Within r²SCAN, Ru₃Cr in Pm-3m (fixed CrCo₃ cell) is found to have a D(E) averaged from about 0.2 eV below to about 0.2 eV above EF of 0.787 states/eV per atom, an average band velocity magnitude at EF of 5.889 10⁵ m/s, a Voigt–Reuss–Hill shear modulus of 349.7 GPa, a VRH Young's modulus of 928.1 GPa, a C11 of 1157 GPa and a C12 of 763.1 GPa.
NiCo₂Ru in Cm (strained +2.25% in shear between [100] and [010]) was studied in PBEsol (remark: doubtful), where its net magnetization equals 0.73 μ_B/atom.
Sn₂Ba₄As₅ in P2/m was studied in PET-OMat-S (machine-learned potential), where its compression modulus equals 32 GPa.
HfIr3 in Pm-3m (at 2 GPa) was studied in PET-OMAD-S (machine-learned potential), where its compression modulus equals 282 GPa. In experiments on HfIr3 (Pm-3m) at ambient pressure, the bulk modulus is 297.9 GPa (sound velocity).
Within r2SCAN+rVV10, Zr₄N₂O₅ in I4cm (under biaxial strain of +2% in the (110) plane) is found to have a strain energy of 11.67 meV atom⁻¹ and an average of the two in-plane principal stresses (tension taken as positive) of 7.676 GPa.
Within AM05, Bi₃In₃Pd in I4mm (remark: doubtful) is found to have a D(E) averaged from about 0.2 eV below to about 0.2 eV above EF of 0.472 states/eV per atom.
CuSi₂ in Fm-3m was studied in PBEsol, where its formation energy equals 0.13 eV/atom.
Ni₅Co₄Fe₃ in Pmm2 (under biaxial strain of +1.5% in the (001) plane, other dimensions fixed) was studied in EAM (force field), where its strain energy equals 5.085 meV atom⁻¹ and its average of the two in-plane principal stresses (tension taken as positive) equals 4.654 GPa.
Within PBEsol, Pt₃BaB in P4mm is found to have a D(E) averaged from about 0.2 eV below to about 0.2 eV above EF of 0.459 states/eV per atom, a Voigt–Reuss–Hill shear modulus of 47.23 GPa, a VRH Young's modulus of 128.4 GPa, a C11 of 197.9 GPa, a C12 of 138.2 GPa and a C13 of 122.6 GPa.
Within PBEsol, Mg₆SSe₂Te₃ in Pm is found to have a calculated E_gap of 1.85 eV.
PbGe₃C₂ in P3m1 was studied in r²SCAN (remark: doubtful), where its D(E) averaged from about 0.2 eV below to about 0.2 eV above EF equals 0.103 states/eV per atom.
Within PET-OMat-S (machine-learned potential), AgCu₂Pd in P4/mmm is found to have a compression modulus of 131 GPa.
VSn4Se10 in P-3m1 was studied in HSEsol, where its calculated E_gap equals 0.00 eV.
Within PBEsol, an isolated sheet of TaHfS₂Se₂ is found to have a D(E) averaged from about 0.2 eV below to about 0.2 eV above EF of 0.320 states/eV per atom.
CdHfO3 in R-3 was studied in HSE06, where its calculated E_gap equals 4.58 eV.
Within rev-vdW-DF2, beta-tellurium dioxide in Pbca (under biaxial strain of -4.5% in the (001) plane, other dimensions fixed) is found to have a calculated direct band gap of 1.902 eV. In experiments on unstrained TeO2 (Pbca), the optical gap is 3.7 eV (optical absorption).
Within optB88-vdW+SOC, Au2CoSn in F-43m is found to have a net magnetization of 0.27 μ_B/atom.
Within LAK, Cu₃Cr in Pm-3m (fixed CrIr₃ cell) is found to have a D(E) averaged from about 0.2 eV below to about 0.2 eV above EF of 0.375 states/eV per atom, an average band velocity magnitude at EF of 6.299 10⁵ m/s, a spin polarization near the Fermi level of -21.08 % and a maximum spin magnetic moment on a single atom of 3.832 Bohr magnetons.
Within r²SCAN, Ta₃NbC₂ in C2/m (under biaxial strain of +1.5% in the (001) plane) is found to have a longest Nb bond length in the first coordination shell of 2.214 Å and a strain component in the direction normal to (001) of -1.052 %.
eta-TiNi3 in P63/mmc was studied in r²SCAN, where its formation energy equals -0.47 eV/atom. When it is measured, the formation enthalpy is -140 kJ/mol (D024).
K₃SF in Pm-3m was studied in evGW@r2SCAN, where its calculated E_gap equals 5.45 eV.
Within r²SCAN, Tl₅Ir₂ in C2/c is found to have a crystal density of 14.06 g/cc, a ⟨dNN⟩ of 2.748 Å, an a of 14.82 Å, a unit-cell parameter b of 6.338 Å, a c-axis length of 7.202 Å and a lattice parameter β (conventional cell) of 100.8 °.
Within r2SCAN+D3(BJ), VWNb₂O₈ in Cmmm (remark: not the ground state) is found to have a volume of 11.2 Å3/atom.
Pt5Ag3 in Amm2 was studied in optPBE-vdW, where its D(E) averaged from about 0.2 eV below to about 0.2 eV above EF equals 0.809 states/eV per atom.